{"compound": "ZrSi3O8", "space_group": "P2/m, monoclinic", "method": "MACE-MPA-0+D3(BJ) (machine-learned potential)", "shear modulus (VRH average) [GPa]": 162.1, "modulus of elasticity (Hill average) [GPa]": 405.4, "νH": 0.251, "longitudinal wave velocity of the polycrystalline aggregate [km/s]": 10.26, "isotropic aggregate VS [km/s]": 5.920, "θD from the mean sound velocity [K]": 938.0}
{"compound": "InGa2Al3P6", "space_group": "Pm, monoclinic", "system": "+1% biaxial strain parallel to (010)", "method": "DFT-PBE", "mh* (harmonic average over directions) [m_e]": 0.315}
{"compound": "AlTiNbO6", "space_group": "P4_2nm, tetragonal", "method": "DFT-PBE", "remark": "doubtful: it includes the strain energy of another functional's geometry", "formation energy from the elements [eV atom⁻¹]": -2.84}
{"compound": "rock-salt zirconium nitride", "expt.": "shear modulus = 157 GPa (cubic rocksalt), Young's modulus = 510 GPa (fcc), C11 = 471 GPa (295 K, neutron scattering), C12 = 88 GPa (295 K, neutron scattering)", "method": "LAK", "DOS(EF) [states/eV per atom]": 0.336, "⟨vF⟩ [10⁵ m/s]": 10.26, "shear modulus (VRH average) [GPa]": 152.0, "modulus of elasticity (Hill average) [GPa]": 378.8, "stiffness matrix element C11 [GPa]": 522.3, "stiffness matrix element C12 [GPa]": 112.0}
{"compound": "Cu4OS", "space_group": "P-43m, cubic", "system": "uniaxial strain ∥ [111]: +1%", "method": "DFT-HSE06", "calculated E_gap [eV]": 2.39}
{"compound": "PtSi4", "space_group": "P4/nbm, tetragonal", "system": "uniaxial strain ∥ [100]: -4.5%", "method": "PW91", "remark": "doubtful: the k-mesh, or the interpolation on it, may be too coarse", "DOS near EF (about ±0.2 eV) [states/eV per atom]": 0.303}
{"compound": "SiGe", "space_group": "Pm, monoclinic", "system": "uniaxial strain ∥ [001]: -3%", "method": "HSEsol", "remark": "doubtful: the step to a band edge, which was taken from another method's bands, may not hold here", "calculated minimum direct band gap [eV]": 0.736}
{"compound": "Pd2Ni6Ge7Si", "space_group": "Pm", "system": "+1% biaxial strain in the (001) plane, other dimensions held", "method": "DFT-r2SCAN", "calculated E_gap [eV]": 0.00}
{"compound": "InGaAs2", "space_group": "P3m1, trigonal", "expt.": "Ga0.5In0.5As (alloy, F-43m): band gap = 0.72 eV (polycrystal, 300 K, direct, n = 5e16 to 2.5e18 cm-3, photoconductivity)", "method": "DFT-HSE06", "calculated E_gap [eV]": 0.20}
{"compound": "LiCu3O2", "space_group": "R-3m", "method": "DFT-PBEsol", "bulk modulus K [GPa]": 96}
{"compound": "gallium phosphide", "space_group": "F-43m, cubic", "system": "in the InP lattice", "expt.": "unstrained GaP (sphalerite, F-43m): Debye temperature = 446 K", "method": "DFT-PBE", "longitudinal wave velocity of the polycrystalline aggregate [km/s]": 4.423, "isotropic aggregate VS [km/s]": 3.205, "θD from the mean sound velocity [K]": 345.8}
{"compound": "MnFe5Sn2Ge2", "space_group": "Cm", "system": "+2% uniaxial strain along [100]", "method": "PBE+rVV10L", "DOS near EF (about ±0.2 eV) [states/eV per atom]": 0.550, "spin polarization near the Fermi level [%]": -3.26, "largest on-site spin moment [μ_B]": 2.175}
{"compound": "tetrataenite (NiFe)", "system": "P = 5 GPa", "method": "EAM (force field)", "remark": "without LO-TO splitting", "highest optical phonon frequency at Γ [1/cm]": 538}
{"compound": "MgCu2SiSe4", "space_group": "Pmn21", "system": "-3% uniaxial strain along [100]", "method": "revTPSS", "mh* (harmonic average over directions) [m_e]": 0.474}
{"compound": "MgCdPI", "space_group": "P3m1, trigonal", "method": "r²SCAN+D3(BJ)", "formation energy from the elements [eV atom⁻¹]": -0.61}
{"compound": "InBPAs", "space_group": "Pmm2", "method": "DFT-r2SCAN", "volume [A^3/atom]": 19.0}
{"compound": "GeSb2S2Te2", "space_group": "Cm, monoclinic", "method": "WC", "remark": "doubtful: the gap is so narrow that the bands may be crossed or inverted", "calculated E_gap [eV]": 0.07}
{"compound": "AlIn3PSb3", "space_group": "R3m, rhombohedral", "system": "in the AlIn3AsSb3 lattice", "method": "DFT-PBEsol", "shear modulus (VRH average) [GPa]": 23.30, "modulus of elasticity (Hill average) [GPa]": 59.20, "stiffness matrix element C11 [GPa]": 78.42, "stiffness matrix element C12 [GPa]": 26.42, "stiffness matrix element C13 [GPa]": 22.79, "stiffness matrix element C33 [GPa]": 86.19}
{"compound": "Pb2ZrHfO6", "space_group": "R3m, rhombohedral", "method": "MACE-MPA-0 (machine-learned potential)", "remark": "without LO-TO splitting", "highest optical phonon frequency at Γ [1/cm]": 755}
{"compound": "TiCoCu2", "space_group": "P4mm, tetragonal", "method": "DFT-r2SCAN", "DOS(EF) [states/eV per atom]": 0.448, "⟨vF⟩ [10⁵ m/s]": 3.474}
{"compound": "yttrium orthoaluminate", "space_group": "R-3c, rhombohedral", "expt.": "YAlO3 (P63/mmc): volume = 12.34 Å³/atom (diffraction)", "method": "DFT-PBE", "volume [A^3/atom]": 10.4}
{"compound": "HfZrSe3Te", "system": "freestanding sheet", "method": "DFT-PBEsol", "cell length a [Å]": 3.743, "lattice parameter b [Å]": 6.523, "mean nearest-neighbor separation [Å]": 2.690, "thickness d from the bottommost to the topmost atom [Å]": 3.440}
{"compound": "NbZrO4", "space_group": "Pc", "method": "DFT-PBE", "DOS near EF (about ±0.4 eV) [states/eV per atom]": 0.402}
{"compound": "InAlN2", "space_group": "P3m1, trigonal", "method": "PET-OMAD-S (machine-learned potential)", "stiffness matrix element C44 [GPa]": 59.25}
{"compound": "C7Si", "space_group": "P3m1, trigonal", "method": "DFT-PBE", "volume [A^3/atom]": 6.9}
{"compound": "Ga2AsBi", "space_group": "P-4m2, tetragonal", "system": "P = 0.5 GPa", "method": "DFT (LDA)", "DOS near EF (about ±0.2 eV) [states/eV per atom]": 0.399, "⟨vF⟩ [10⁵ m/s]": 10.43}
{"compound": "CaMg2Sb2", "space_group": "P-3m1, trigonal", "system": "-1.2% biaxial strain parallel to (10-10)", "method": "r²SCAN+SOC", "calculated minimum direct band gap [eV]": 1.726}
{"compound": "lanthanum yttrium oxide", "space_group": "P-3m1, trigonal", "method": "r²SCAN+D3(BJ)", "mh* (harmonic average over directions) [m_e]": 7.546}
{"compound": "ScGaN2", "space_group": "R-3m", "method": "DFT-PBE", "volume [A^3/atom]": 10.6}
{"compound": "wurtzite LiF", "space_group": "P63mc", "expt.": "LiF (Fm-3m): band gap = 13.6 eV (direct, at zone centre)", "method": "PBE0@PBE", "calculated E_gap [eV]": 10.64}
{"compound": "HfCrC2", "space_group": "R-3m, rhombohedral", "method": "MACE-MPA-0 (machine-learned potential)", "stiffness matrix element C44 [GPa]": 200.6, "νH": 0.250, "longitudinal wave velocity of the polycrystalline aggregate [km/s]": 6.808, "isotropic aggregate VS [km/s]": 3.929, "θD from the mean sound velocity [K]": 599.5}
{"compound": "ZB indium phosphide", "system": "uniaxial strain ∥ [111]: -1%", "expt.": "unstrained InP (F-43m): volume = 25.27 Å³/atom (diffraction)", "method": "Vashishta (force field)", "volume [A^3/atom]": 25.2}